Compound, Symmetry, System, Method, Remark, Result, observed
Pt₅Au, Cmmm, -, TM, -, DOS within ~0.2 eV of E_F 1.326 states/eV per atom, -
TiPdNiGa, F-43m, -, HSE06, -, DOS within ~0.2 eV of E_F 0.576 states/eV per atom; mean Fermi speed 4.252 10⁵ m/s, -
ScRh2PtB, P4/mmm, -, PBEsol, -, DOS within ~0.2 eV of E_F 0.060 states/eV per atom, -
Ru₂RhCo₄Ni, P4/mmm, -, HLE17, -, DOS within ~0.2 eV of E_F 0.898 states/eV per atom; spin polarization around the Fermi energy -65.13 %; largest local magnetic moment (spin contribution) 1.866 Bohr magnetons, -
Ba2TcS4, I4/mmm, -, HSE06, -, DOS within ~0.2 eV of E_F 0.217 states/eV per atom, -
Rh₇Ag, Fm3̄m, under biaxial strain of -1.2% in the (001) plane, PBEsol, -, DOS within ~0.2 eV of E_F 1.537 states/eV per atom; strain energy 4.807 meV per atom; average of the two in-plane principal stresses (tension taken as positive) -4.706 GPa, -
NbMoB₂, Amm2, -, vdW-DF-cx, -, DOS within ~0.2 eV of E_F 0.392 states/eV per atom; mean Fermi speed 5.489 10⁵ m/s, -
ZrNiSi2, Cmcm, -, r²SCAN, -, DOS within ~0.2 eV of E_F 0.198 states/eV per atom; G_VRH 78.62 GPa; isotropic Young's modulus in the Voigt–Reuss–Hill (VRH) scheme 204.2 GPa; Poisson's ratio (Voigt–Reuss–Hill average) 0.299; polycrystalline P-wave velocity 6.822 km/s; polycrystalline shear wave velocity 3.654 km/s, -
ε-Cu3Sn, Pmmn, -, r²SCAN, -, DOS within ~0.2 eV of E_F 0.256 states/eV per atom, -
InScBi, P4/nmm, -, HSE06, -, DOS within ~0.2 eV of E_F 0.609 states/eV per atom, -
LaY₃Co₂In₂, Cm, -, WC, -, DOS within ~0.2 eV of E_F 0.738 states/eV per atom, -
AlW₈, I4/mmm, -, r²SCAN, -, DOS within ~0.2 eV of E_F 0.518 states/eV per atom, -
Cu5CoAl4, P4/mmm, -, BEEF-vdW, -, DOS within ~0.2 eV of E_F 0.493 states/eV per atom; spin polarization around the Fermi energy -32.44 %; largest local magnetic moment (spin contribution) 1.305 Bohr magnetons, -
FeAl, R3̄m, -, AM05, not the ground state, DOS within ~0.2 eV of E_F 0.685 states/eV per atom; mean Fermi speed 3.842 10⁵ m/s; spin polarization around the Fermi energy -41.81 %; largest local magnetic moment (spin contribution) 1.990 Bohr magnetons, FeAl (Pm-3m): ordered moment = 0 μB (for Fe)
Cu₃PS₄, P4̄3m, -, LDA, "doubtful: the average over energy may be far from the value at the Fermi level itself, and can even change the other way", DOS within ~0.2 eV of E_F 0.163 states/eV per atom, -
Al₅N₃As₂, R3m, constrained to the Ga₅N₃As₂ lattice, r²SCAN, -, DOS within ~0.2 eV of E_F 0.113 states/eV per atom, -
Hf₃Fe₄Ga, R3̄m, -, HSE06, -, DOS within ~0.2 eV of E_F 0.382 states/eV per atom, -
CaRhFeAsP, Imm2, shear strain of +0.75% between the [010] and [001] directions, mBEEF, -, DOS within ~0.2 eV of E_F 0.378 states/eV per atom; strain energy 0.093 meV per atom; shear stress τ 0.250 GPa, -
Pd4InGa5, Cm, +2.25% shear strain between [010] and [100], r²SCAN, -, DOS within ~0.2 eV of E_F 0.262 states/eV per atom; strain energy 1.121 meV per atom; shear stress τ 0.952 GPa, -
Ti₂CoNiSi₂, R3m, -, OFR2, -, DOS within ~0.2 eV of E_F 0.633 states/eV per atom, -
Lu₃ZnN, P4/mmm, -, LDA, -, DOS within ~0.2 eV of E_F 0.931 states/eV per atom, -
Fe3Pt, P2/m, on the lattice of Fe3Ni, PBEsol+SOC, -, DOS within ~0.2 eV of E_F 0.990 states/eV per atom; largest local magnetic moment (spin contribution) 2.416 Bohr magnetons; maximum absolute site-resolved orbital moment m_orb 0.055 Bohr magnetons, unstrained Fe3Pt (Pm-3m): ordered moment = 2.7 μB (for Fe)
ReTiSe₄, Cmmm, -, LDA, -, DOS within ~0.2 eV of E_F 0.888 states/eV per atom, -
Fe₂Pd₂Ni₃, C2/m, under biaxial strain of +1.6% in the (001) plane, r²SCAN, -, DOS within ~0.2 eV of E_F 0.785 states/eV per atom; spin polarization around the Fermi energy -67.42 %; largest local magnetic moment (spin contribution) 3.156 Bohr magnetons, -